First-principles data

* W2Mo2SiGe7 [I4mm]: r2SCAN volume 14.8 Å³ per atom
* ZnCd5Te6 [P31m]: HISS+SOC calculated E_g 1.64 eV
* Pb4CdSTe4 [R-3m], under 4 GPa: CHGNet 0.3.0 (machine-learned potential) volume 29.7 Å³ per atom
* ZrWO4 [Cmmm]: OFR2 E_form -2.53 eV/atom
* Ta3NbAsP3 [Cm]: PET-OMat-S (machine-learned potential) Hill shear modulus 107.0 GPa, VRH Young's modulus 271.4 GPa, largest normal-mode wavenumber at the simulation cell's Brillouin-zone center 395.1 cm-1, ΔH_mix relative to Nb4AsP3 (Cm) and Ta4AsP3 (Cm) 1.424 meV per atom, Poisson's ratio from the Hill-averaged bulk and shear moduli 0.269, longitudinal acoustic velocity (polycrystalline average) 5.762 km/s
* PbSi3Ge4 [R3m], (0001) biaxial strain, ε = -0.75%: r2SCAN lattice strain Δd/d_0 of the (0001) planes 0.428 %
* ordered Ga0.5Al0.5O [R-3m], ε_[1-100] = +1.2%, uniaxial: PBEsol mean density of states in a window of roughly ±0.2 eV centred on E_F 0.026 states/eV per atom, energy relative to the unstrained structure 1.401 meV per atom, σ_uniaxial (tensile > 0) 3.545 GPa
* PdNiSn [P42/mmc]: PET-OMat-S (machine-learned potential) lowest ω_opt(Γ) (< 0 if imaginary) -47.36 cm-1
* Sc2RuNi [P4/mmm], at 20 GPa: r2SCAN volume change -11.19 %
* Mg5In [P-62m]: r2SCAN bulk resistivity at room temperature 8.1 uOhm cm
* Be4IrIn [F-43m], keeping the Be4IrAl lattice: MS-B86bl calculated minimum vertical band gap 0.953 eV
* MgIn2SnO6 [P-3m1]: SOGGA11 electron effective mass m* 0.20 m₀
* Sc2InGaN4 [P3m1], -0.8% uniaxial strain along [0001]: evGW0@r²SCAN calculated E_g 2.56 eV
* Zr3GeO8 [I-42m], (110) biaxial strain, ε = +1%: r2SCAN volume 11.1 Å³ per atom [expt.: unstrained Zr3GeO8 (I-42m): volume 10.91 Å³/atom (diffraction)]
* Ti2VSn [P4/mmm]: r²SCAN+rVV10 volume 16.8 Å³ per atom
* Cs2PtCl2Br2 [Pmm2], (001) biaxial strain, ε = -1%: rev-vdW-DF2 volume 38.5 Å³ per atom
* CuGeBi [P3m1]: PBEsol lowest ω_opt(Γ) (< 0 if imaginary) 85.76 cm-1
* KIn2F7 [Cmmm]: r2SCAN ρ 4.450 g cm⁻³, average nearest-neighbour interatomic distance 2.188 Å, cell parameter a 6.673 Å, lattice parameter b 10.83 Å, c lattice constant 4.149 Å, average distance from the In site to its 7 nearest neighbors 2.129 Å [expt.: KIn2F7 (P21/m): density 4.58 g/cm³ (single crystal, measured density)]
* ordered Cs1.5Li1.5As [R-3m]: PBEsol E_form -0.49 eV/atom
* Mg2Au3Zn3 [Amm2]: PBEsol lowest ω_opt(Γ) (< 0 if imaginary) 53.27 cm-1
* TaMoW2 [Fm-3m]: HSE06 (remark: doubtful) average Fermi velocity 9.462 10⁵ m/s
* MgO2 [Pa-3], (001) biaxial strain, ε = -0.5%: r2SCAN volume 9.3 Å³ per atom
* ScInSe2 [P63/mmc]: PBEsol volume 24.1 Å³ per atom
* Ta2AgPt5 [P4/mmm]: BEEF-vdW E_form -0.51 eV/atom
* ScIn3 [Fm-3m]: HSE06 mean density of states in a window of roughly ±0.2 eV centred on E_F 0.599 states/eV per atom, average Fermi velocity 8.099 10⁵ m/s
* TaPd2 [Cmcm]: LDA volume 15.2 Å³ per atom [expt.: TaPd2 (Immm): volume 15.36 Å³/atom (diffraction)]
* Cs2NaLiSe2 [P-4m2]: PBEsol ε(0) 10.5
* Ru4CoNi5 [P2/m]: HSEsol calculated E_g 0.00 eV
* Pt3Ni2Au [P4/mmm], under 5 GPa: HSE06 (remark: doubtful) lowest ω_opt(Γ) (< 0 if imaginary) -302.0 cm-1
* Cd3Zn4S7 [R3m]: PET-OMat-S (machine-learned potential) elastic constant C44 21.06 GPa, Poisson's ratio from the Hill-averaged bulk and shear moduli 0.320, longitudinal acoustic velocity (polycrystalline average) 4.637 km/s, v_t (polycrystal) 2.385 km/s, Debye temperature (elastic) 281.0 K
* B2PAs [I-42d]: EV93 calculated minimum vertical band gap 1.560 eV
* Sn3TeSeI2 [Cm]: PBEsol (remark: doubtful) hole conductivity effective mass (directional harmonic mean) 0.309 m₀